DFT results

compound; symmetry; case; lab value; functional; remark; result
LiN3; R-3m, #166; substitutional carbon on the nitrogen site (C_N) (1-fold site), 1 of 24 replaced; -; RS-DDH; -; "calculated largest energy gap near the Fermi level 3.203 eV; calculated occupied-unoccupied gap 0.000 eV; net magnetic moment of the simulation cell (spin only) 1 μB; largest atomic spin magnetic moment 0.449 μB"
Co2Pt2Cu; Imm2; -; -; EAM (force field); -; cell volume per atom 12.6 Å3/atom
Zn2AlTe4; P-42m, #111; substitutional lead on the aluminum site (Pb_Al), 1 of 4 replaced; -; LDA; -; DOS near EF (about ±0.4 eV) 0.545 states/eV per atom
In2Al(010); Fddd, #70; 7.2 Å thick film; -; vdW-DF; -; DOS near EF (about ±0.2 eV) 0.527 states/eV per atom
IrP2; P21/c; -; -; HSE06; -; cell volume per atom 15.0 Å3/atom
Ca4FeO5; I4/m, #87; -; -; PBEsol+DMFT; -; "largest long-lived d-shell local moment in the paramagnetic state 3.879 μB; maximum instantaneous local moment of a d shell 3.896 μB"
W2MoTe6; P3m1, #156; neutral tellurium vacancy (V_Te) (site 1 of 6), 36 atoms/cell; -; r2SCAN+rVV10; -; "mean radial shift ⟨Δr⟩ of the defect's first neighbours (negative if inward) -0.180 Å; largest displacement of a host atom 0.217 Å"
BaSrCu2O4; P-1, #2; -; -; MS-PBEl; doubtful: it includes the strain energy of another functional's geometry; E_form -1.63 eV/atom
YSeO3F; P21/m; (010) surface, 3.5 Å film; -; PBEsol; -; γ_surf 0.54 J m⁻²
MgHfZrZn; P4mm; (110) surface, 4.4 Å film; -; EV93; -; DOS near EF (about ±0.2 eV) 1.206 states/eV per atom
Hf2ZrTiN4; P3m1, #156; substitutional oxygen on the nitrogen site (O_N) (next to 6 Hf), 1 of 16 replaced; -; MACE-MPA-0 (machine-learned potential); -; substitution energy E_sub -1.69 eV
Pb3S2Se; Immm; (100) surface, 8.4 Å film; -; PBEsol; -; E_vac − E_CBM 3.46 eV
GdRu2B2(001); Fddd, #70; 4.9 Å thick film; -; r2SCAN; doubtful: it includes the strain energy of another functional's geometry; γ_surf 2.22 J m⁻²
FeCo5Ni2(100); I4/mmm, #139; 5.2 Å thick film; -; WC; -; magnetization M 1.65 Bohr magnetons per atom
YRu4P2(001); P42/mnm, #136; 3.7 Å thick film; -; HSE12s; -; vacuum work function 4.33 eV
TiCuGeSi(101); P4/nmm, #129; 10.0 Å thick film; -; r2SCAN+SOC; -; calculated electronic band gap 0.00 eV
La2Ir4ZnGe3; P-4m2; -; -; PBEsol; -; DOS near EF (about ±0.4 eV) 0.540 states/eV per atom
PdCu3N; Pm-3m; S substituting for N, 1 in 8; -; rev-vdW-DF2; -; DOS near EF (about ±0.4 eV) 0.166 states/eV per atom
α-V2O5; Pmmn; Ni substituting for V, 1 in 8; undoped V2O5 (Pmmn): optical gap = 2.31 eV (powder, diffuse reflectance); GW (G0W0@r2SCAN); -; "calculated largest energy gap near the Fermi level 2.091 eV; calculated occupied-unoccupied gap 2.091 eV"
Sr2CuO2ClI(100); I4mm, #107; 9.9 Å thick film; -; HISS; doubtful: it includes the strain energy of another functional's geometry; γ_surf 0.82 J m⁻²
In4GaAs5; I-4m2, #119; neutral arsenic vacancy (V_As) (site 1 of 3), 30-atom supercell, referenced to the pure elements; -; BEEF-vdW; doubtful: it includes the strain energy of another functional's geometry; energy of formation 1.86 eV
HfSnGe2O8; C2/m, #12; neutral oxygen vacancy (V_O) (next to 1 Ge, 1 Hf and 1 Sn), 36-atom supercell, referenced to the pure elements; -; MACE-MPA-0 (machine-learned potential); -; energy of formation 4.07 eV
C40 TaGe2(11-20); -; 6.6 Å thick film; -; PET-MAD-S 1.6 (machine-learned potential); -; γ_surf 1.57 J m⁻²
SnSeTe; Pnma; (010) surface, 6.0 Å film; -; rev-vdW-DF2; -; E_vac − E_VBM 5.17 eV